{"compound": "beta-gallium monosulfide", "method": "optB88-vdW, Reuss's bound, as under hydrostatic pressure", "bulk modulus B_0 [GPa]": 29, "measured": "bulk modulus 37 GPa"}
{"compound": "antifluorite dimagnesium plumbide", "method": "r2SCANh", "bulk modulus B_0 [GPa]": 44, "measured": "bulk modulus 38.6 GPa (Voigt average from measured stiffnesses)"}
{"compound": "211 MAX phase vanadium aluminium carbide", "method": "r2SCAN+D4", "bulk modulus B_0 [GPa]": 190, "measured": "bulk modulus 152 GPa (polycrystal, ultrasonic speeds of sound)"}
{"compound": "calcite-type manganous carbonate", "method": "revPBE+D3, Reuss's bound, as under hydrostatic pressure", "remark": "D3 may have made this false", "bulk modulus B_0 [GPa]": 95, "measured": "bulk modulus 107 GPa (calcite structure, powder, 300 K, high-pressure energy-dispersive XRD)"}
{"compound": "orthorhombic Ba4Ru3O10 (barium ruthenium oxide)", "space_group": "Cmce, No. 64", "method": "MS2", "bulk modulus B_0 [GPa]": 107, "measured": "bulk modulus 113.3 GPa (X-ray diffraction to 5.4 GPa)"}
{"compound": "orthorhombic LaGaO3", "space_group": "Pnma", "method": "optB88-vdW", "bulk modulus B_0 [GPa]": 162, "measured": "bulk modulus 172 GPa (isothermal equation of state from diffraction to 2.2 GPa)"}
{"compound": "cubic zirconium(IV) carbide", "method": "HSE06", "bulk modulus B_0 [GPa]": 238, "measured": "bulk modulus 227.9 GPa (NaCl type)"}
{"compound": "cubic terbium(III) nitride", "space_group": "Fm-3m, No. 225", "method": "vdW-DF3-opt2", "bulk modulus B_0 [GPa]": 170, "measured": "bulk modulus 176 GPa (high-pressure X-ray powder diffraction to 43 GPa)"}
{"compound": "tetragonal CsPb2Br5", "space_group": "I4/mcm, No. 140", "method": "r2SCANh, Reuss's bound, as under hydrostatic pressure", "bulk modulus B_0 [GPa]": 13, "measured": "bulk modulus 11.5 GPa (tetragonal layered, high-pressure diffraction)"}
{"compound": "orthorhombic BiMn2O5 (bismuth manganese oxide)", "space_group": "Pbam, No. 55", "method": "vdW-DF2, Reuss's bound, as under hydrostatic pressure", "bulk modulus B_0 [GPa]": 120, "measured": "bulk modulus 138 GPa (synchrotron powder XRD in diamond anvil cell)"}
{"compound": "Nb2SnC MAX phase", "space_group": "P63/mmc", "method": "rVV10", "bulk modulus B_0 [GPa]": 155, "measured": "bulk modulus 180 GPa (MAX phase)"}
{"compound": "xenotime-type lutetium(III) phosphate", "method": "BLYP", "bulk modulus B_0 [GPa]": 134, "measured": "bulk modulus 169.3 GPa (Hill average of elastic constants measured by Brillouin scattering)"}
{"compound": "rock salt burnt lime", "space_group": "Fm-3m, No. 225", "method": "HSE06+D3", "bulk modulus B_0 [GPa]": 125, "measured": "bulk modulus 112 GPa (piston displacement)"}
{"compound": "diopside (calcium magnesium disilicate)", "space_group": "C2/c, No. 15", "method": "PBEsol, Reuss's bound at 300 K, on the crystal relaxed again in that", "bulk modulus B_0 [GPa]": 95, "measured": "bulk modulus 114.6 GPa (diopside, 298 K, adiabatic)"}
{"compound": "Y-123 (yttrium barium cuprate)", "method": "vdW-DF-cx", "bulk modulus B_0 [GPa]": 129, "measured": "bulk modulus 114.8 GPa (single crystal, high-pressure X-ray diffraction)"}
{"compound": "ferroelectric sodium nitrite", "method": "SCAN", "bulk modulus B_0 [GPa]": 32, "measured": "bulk modulus 21.9 GPa (single crystal, diamond-anvil single-crystal XRD)"}
{"compound": "1T-titanium(IV) selenide", "method": "MS2, Reuss's bound, as under hydrostatic pressure", "bulk modulus B_0 [GPa]": 14}
{"compound": "antifluorite dimagnesium silicide", "method": "vdW-DF-cx", "bulk modulus B_0 [GPa]": 54, "measured": "bulk modulus 55 GPa"}
{"compound": "wurtzite indium mononitride", "space_group": "P63mc, No. 186", "method": "r2SCAN, Reuss's bound at 300 K", "bulk modulus B_0 [GPa]": 136, "measured": "bulk modulus 144 GPa (wurtzite, X-ray diffraction)"}
{"compound": "hcp technetium", "space_group": "P63/mmc, No. 194", "method": "HSE06+D3", "bulk modulus B_0 [GPa]": 369, "measured": "bulk modulus 281 GPa (hcp, polycrystal, 298 K)"}
{"compound": "GdB6", "space_group": "Pm-3m", "method": "PET-OMat, Reuss's bound at 300 K, on a structure that the potential relaxed and DFT didn't", "bulk modulus B_0 [GPa]": 155, "measured": "bulk modulus 190 GPa (single crystal, 298 K, X-ray compression)"}
{"compound": "frankdicksonite (barium difluoride)", "method": "r²SCAN", "bulk modulus B_0 [GPa]": 61, "measured": "bulk modulus 56.4 GPa (300 K)"}
{"compound": "α-caesium chloride", "method": "BEEF-vdW", "bulk modulus B_0 [GPa]": 13, "measured": "bulk modulus 17.4 GPa (shock wave)"}
{"compound": "PdH", "space_group": "Fm-3m", "method": "PBE", "bulk modulus B_0 [GPa]": 175, "measured": "bulk modulus 130 GPa (298 K, DAC XRD compression)"}
{"compound": "cubic caesium lead chloride", "space_group": "Pm-3m, No. 221", "method": "r2SCAN0", "bulk modulus B_0 [GPa]": 25, "measured": "bulk modulus 20.5 GPa (cubic perovskite, single crystal, 323 K, adiabatic, Hill average from single-crystal elastic constants, ultrasonic pulse)"}
{"compound": "zircon-type terbium orthovanadate", "method": "B3LYP", "bulk modulus B_0 [GPa]": 132, "measured": "bulk modulus 122 GPa (zircon, powder, 300 K, high-pressure synchrotron XRD)"}
{"compound": "rhombohedral Na2Mg(CO3)2", "space_group": "R-3, No. 148", "method": "rVV10, Reuss's bound, as under hydrostatic pressure", "bulk modulus B_0 [GPa]": 72, "measured": "bulk modulus 71.1 GPa (single crystal, synchrotron single-crystal XRD in a diamond-anvil cell to 13.7 GPa)"}
{"compound": "tiemannite (mercury(II) selenide)", "method": "r2SCANh", "bulk modulus B_0 [GPa]": 52, "measured": "bulk modulus 53.8 GPa"}
{"compound": "O'3-NaNiO2", "space_group": "C2/m", "method": "HSE06+D3", "bulk modulus B_0 [GPa]": 142, "measured": "bulk modulus 119.6 GPa (monoclinic Jahn-Teller distorted layered, 290 K, high-pressure neutron powder diffraction)"}
{"compound": "Nb", "space_group": "Im-3m", "method": "optB86b-vdW", "bulk modulus B_0 [GPa]": 179, "measured": "bulk modulus 170.3 GPa (bcc)"}
{"compound": "orthorhombic barium zinc fluoride", "space_group": "Cmc21, No. 36", "method": "MS2, Reuss's bound, as under hydrostatic pressure", "bulk modulus B_0 [GPa]": 55}
{"compound": "kieserite-type FeSO4·H2O", "method": "RPBE, Reuss's bound, as under hydrostatic pressure", "bulk modulus B_0 [GPa]": 36, "measured": "bulk modulus 45.2 GPa (high-pressure XRD)"}